Calculated properties

Within r²SCAN, Sn3Te4 (space group C2/m, No. 12) (P = 4.5 GPa) is found to have a computed band gap of 0.00 eV.
Within MACE-MPA-0 (machine-learned potential), CsHBr2 (space group I4/mcm, No. 140) (remark: without LO-TO splitting) is found to have a highest zone-center phonon of 770 cm-1.
Sc2Ni2Se7 (space group Fd-3m, No. 227) was studied in GGA-PBEsol, where its volume equals 19.8 Å³/atom.
SrAuGe2 (space group Cmcm, No. 63) was studied in TASK, where its density of states within about 0.2 eV of the Fermi level equals 0.331 states/eV per atom.
Within r²SCAN, Sc2In3AlN6 (space group P3m1, No. 156) (biaxial ε∥ = +2.4%, (0001) plane) is found to have a volume of 12.0 Å³/atom.
Within TASK, AgMnBi (space group P4/nmm, No. 129) is found to have a density of states within about 0.4 eV of the Fermi level of 0.199 states/eV per atom and a largest spin moment on one atom of 4.229 μB.
Within HSE, KNaPuCl6 (space group Cm) (+3% biaxial strain in the (001) plane, other dimensions held) is found to have a computed band gap of 3.23 eV.
Zr2Ti2C3 (space group C2/m, No. 12) (+4.5% [001]/[010] shear strain) was studied in r²SCAN, where its mean distance to the nearest neighbour equals 2.165 Å, its shortest distance from Zr to its first shell of neighbours equals 2.291 Å and its longest distance from Zr to its first shell of neighbours equals 2.426 Å.
Within r²SCAN, ordered In0.2Al0.8P0.2As0.8 (space group R3m, No. 160) is found to have an electron effective mass of 0.34 m_e.
NbV4Rh (space group F-43m, No. 216) (-1.5% [001] uniaxial strain) was studied in GGA-PBEsol, where its volume equals 13.8 Å³/atom.
UNi2Ge2 (space group I4/mmm, No. 139) (biaxial ε∥ = +1%, (100) plane) was studied in PET-OMat-S (machine-learned potential), where its volume equals 16.1 Å³/atom. When unstrained UNi2Ge2 (I4/mmm) is measured, the volume is 15.96 Å³/atom (diffraction).
VPbO2 (space group R-3m, No. 166) was studied in r²SCAN+rVV10 (remark: doubtful: it includes the strain energy of another functional's geometry), where its formation energy equals -1.91 eV/atom.
Within r²SCAN, Ge3Si4C5 (space group P3m1) is found to have a lattice constant a of 3.052 Å, a lattice constant c of 18.82 Å, a density of 4.269 g/cm³ and a mean distance to the nearest neighbour of 1.945 Å.
Y5Ge2O12 (space group C2/m, No. 12) ([100] axis strained by -3.6%, remaining dimensions unchanged) was studied in GGA-PBEsol, where its density of states within about 0.4 eV of the Fermi level equals 0.658 states/eV per atom, its energy relative to the unstrained cell equals 16.09 meV/atom and its uniaxial stress, positive in tension equals -11.46 GPa.
potassium oxopentachloromolybdate(V) (space group I4mm, No. 107) ([100] axis strained by -3%, remaining dimensions unchanged) was studied in GGA-PBEsol (remark: doubtful), where its electron effective mass equals 1.47 m_e.
C4H10F4SiS2 (space group P21/c, No. 14) (keeping the C4H10F4GeS2 lattice) was studied in LDA (remark: doubtful), where its hole mass (harmonic mean over directions) equals 7.744 m_e.